With LDA, we obtain for the (010) surface of H-LaBO3 (P21/m) (10.3 Å film) a calculated smallest direct gap of 3.669 eV. With LDA, we obtain for the (010) surface of InGaAlAs3 (Imm2) (4.2 Å film) a calculated smallest direct gap of 1.400 eV. Calculations on monoclinic InGa5P6 (No. 8) with HSE06@PBE yield a calculated smallest direct gap of 2.232 eV. With PBE0@PBE, we obtain for trigonal Tl3As5O9 (No. 157) a calculated smallest direct gap of 4.754 eV. Calculations on a (11-20) slab of trigonal In2GaPAs2 (No. 156) (8.3 Å thick film) with HSE06 yield a calculated smallest direct gap of 1.821 eV. With HSE06@PBE, we obtain for a (001) slab of rock-salt NaF (11.4 Å thick film) a calculated smallest direct gap of 7.794 eV. Experiment gives bulk NaF (NaCl structure, Fm-3m) a band gap of 11.6 eV. Calculations on a sheet of alpha-GeSe (Pnma) (2 layers) with rev-vdW-DF2 yield a calculated smallest direct gap of 1.014 eV. Experimentally, GeSe (Pnma) has a smallest direct gap of 1.52 eV (nanostructure, 4 layers, diffuse reflectance). With PBE0@PBE, we obtain for a (010) slab of monoclinic In2AlGaP4 (No. 8) (6.1 Å thick film) a calculated smallest direct gap of 2.048 eV. Calculations on a two-dimensional crystal of yellow TlI (1-layer) with r2SCAN+rVV10 yield a calculated smallest direct gap of 3.207 eV. When bulk TlI (Cmcm) is measured, the band gap is 2.8 eV. Calculations on the (100) surface of KAuS (Cmcm) (9.4 Å film) with HSE06@PBE yield a calculated smallest direct gap of 2.930 eV. With HSE06, we obtain for Bi3SbSe3Te3 (Pm) a calculated smallest direct gap of 0.374 eV. With HSE06+D4, we obtain for a (010) slab of orthorhombic Cd2SiO4 (No. 55) (4.9 Å thick film) a calculated smallest direct gap of 1.633 eV.